DFT results

Crystal  Symmetry  Functional  Remark  Highest optical phonon frequency at Γ [cm^-1]  measured
VCs3F8  P6_3mc  r²SCAN+U  without LO-TO splitting  598  -
thallous chloride  Pm-3m  PBE0  without LO-TO splitting  27  zone-centre TO phonon = 63 cm⁻¹ (infrared reflectivity oscillator fit)
MoVFeO7  P-1  r²SCAN+U  without LO-TO splitting  1003  highest zone-centre phonon = 979 cm⁻¹ (powder, FT-Raman spectroscopy)
ScBiBa2O6  Fm-3m  r²SCANh  without LO-TO splitting  731  -
Zn2SiTe4  I-42m  HSEsol  without LO-TO splitting  376  -
Ca3SrO4  R-3m  r²SCAN  without LO-TO splitting  525  -
Pb2PtO4  Pbam  r²SCANh  without LO-TO splitting  625  -
K2V3O8  P4bm  r²SCAN+U  without LO-TO splitting  1009  highest zone-centre phonon = 972 cm⁻¹ (fresnoite, single crystal, polarised Raman scattering)